formula & symmetry & system & method & result & lab value \\
\hline
C10H8I2N2Pt & C2/c, No. 15 & at 1 GPa & r2SCAN+D3(BJ) & calculated band gap 1.73 eV & - \\
CdHgZn2S4 & I-42m & +1% uniaxial strain along [001] & DFT-PBEsol & energy relative to the unstrained cell 0.267 meV/atom; uniaxial stress, positive in tension 0.423 GPa & - \\
Pd3Cu7 & C2/m & +1.2% uniaxial strain along [001] & DFT-r2SCAN & density of states within about 0.2 eV of the Fermi level 0.303 states/eV per atom; energy relative to the unstrained cell 0.955 meV/atom; uniaxial stress, positive in tension 1.887 GPa & - \\
β-zirconium monosilicide & - & +2.25% uniaxial strain along [100] & PET-OMAD-S (machine-learned potential) & volume 17.5 Å³ per atom & unstrained ZrSi (Cmcm): volume 17.49 Å³/atom (diffraction) \\